Simulation summary

orthorhombic Ag₂BiTeI₃ (Amm2)
functional: r²SCAN+D4
V/N: 35 Å3/atom

rhombohedral ZrCl₃ (zirconium(III) chloride) (R3̄c)
functional: r²SCAN+rVV10
V/N: 25 Å3/atom
measured: ZrCl3 (C2/m): volume 40.84 Å³/atom (diffraction)

orthorhombic ZrPdSb (Pnma)
functional: r²SCAN+rVV10
V/N: 20 Å3/atom
measured: volume 19.17 Å³/atom (diffraction)

orthorhombic K₂MnS₂ (Ibam)
functional: DFT (r2SCAN)
V/N: 27 Å3/atom
measured: volume 27.06 Å³/atom (diffraction)

hexagonal TmRh₆As₄ (P6̄m2)
functional: DFT (r2SCAN)
V/N: 15 Å3/atom

tetragonal ThSbF (P4/nmm)
functional: DFT (r2SCAN)
V/N: 23 Å3/atom

CrV4N5 (Amm2)
functional: DFT (PBE)
V/N: 8 Å3/atom

monoclinic I₂O₅ (iodine(V) oxide) (Pc)
functional: DFT (r2SCAN)
V/N: 16 Å3/atom

trigonal LiCdI₃ (P3m1)
functional: vdW-DF3-opt2
V/N: 34 Å3/atom

SrCaO2 (I41/amd)
functional: r²SCAN+rVV10
V/N: 15 Å3/atom

VTcCl5F (P1)
functional: r²SCAN+U
V/N: 24 Å3/atom

perovskite LuGaO₃ (Pnma)
functional: hybrid DFT (HSE06)
V/N: 11 Å3/atom

tetragonal MnFe₂F₆ (P4₂/mnm)
functional: r²SCAN+U
V/N: 13 Å3/atom

orthorhombic Gd₃O₃N (Cmcm)
functional: DFT (r2SCAN)
V/N: 15 Å3/atom

hexagonal KSnP (P6₃mc)
functional: HSEsol
V/N: 29 Å3/atom

monoclinic CoMn₂F₆ (P2/m)
functional: r²SCAN+U
V/N: 13 Å3/atom

trigonal NaThAu₂Ge₂ (P3̄m1)
functional: DFT (PBE)
V/N: 22 Å3/atom

tetragonal CrFeNi₂ (P4/mmm)
functional: DFT (r2SCAN)
V/N: 11 Å3/atom

rhombohedral Rb₃As₇ (R3̄)
functional: r²SCAN+rVV10
V/N: 33 Å3/atom
measured: Rb3As7 (P21/c): volume 33.38 Å³/atom (diffraction)

Fe2Ni3Be (P4/mmm)
functional: DFT (r2SCAN)
V/N: 10 Å3/atom

KLuGeS4 (P21)
functional: DFT (r2SCAN)
V/N: 25 Å3/atom

monoclinic Li₃ScBr₆ (lithium scandium bromide) (C2)
functional: r²SCAN+rVV10
V/N: 24 Å3/atom

scheelite-type calcium molybdenum oxide
functional: r²SCANh
V/N: 13 Å3/atom
measured: volume 12.99 Å³/atom (298 K, diffraction)

orthorhombic PtSi (Pnma)
functional: DFT (r2SCAN)
V/N: 15 Å3/atom
measured: volume 14.95 Å³/atom (diffraction)

monoclinic CaP₄ (P2₁/c)
functional: DFT (r2SCAN)
V/N: 23 Å3/atom

orthorhombic Ca₂BiF₇ (Imm2)
functional: hybrid DFT (HSE06)
V/N: 13 Å3/atom

monoclinic LaB₃O₆ (lanthanum metaborate) (P2₁)
functional: DFT (r2SCAN)
V/N: 9 Å3/atom
measured: LaB3O6 (C2/c): volume 10.53 Å³/atom (diffraction)

Li6TmIr2 (P-3m1)
functional: DFT (PBE)
V/N: 17 Å3/atom

orthorhombic BaPO₃F (barium monofluorophosphate) (Pnma)
functional: r²SCAN+rVV10
V/N: 15 Å3/atom

monoclinic Na₂FeTiO₄ (P2/m)
functional: DFT (r2SCAN)
V/N: 11 Å3/atom

hexagonal CuHfTa₂S₆ (P6₃/mcm)
functional: r²SCAN+rVV10
V/N: 18 Å3/atom

tetragonal SrB₂C₂ (I4/mcm)
functional: DFT (r2SCAN)
V/N: 12 Å3/atom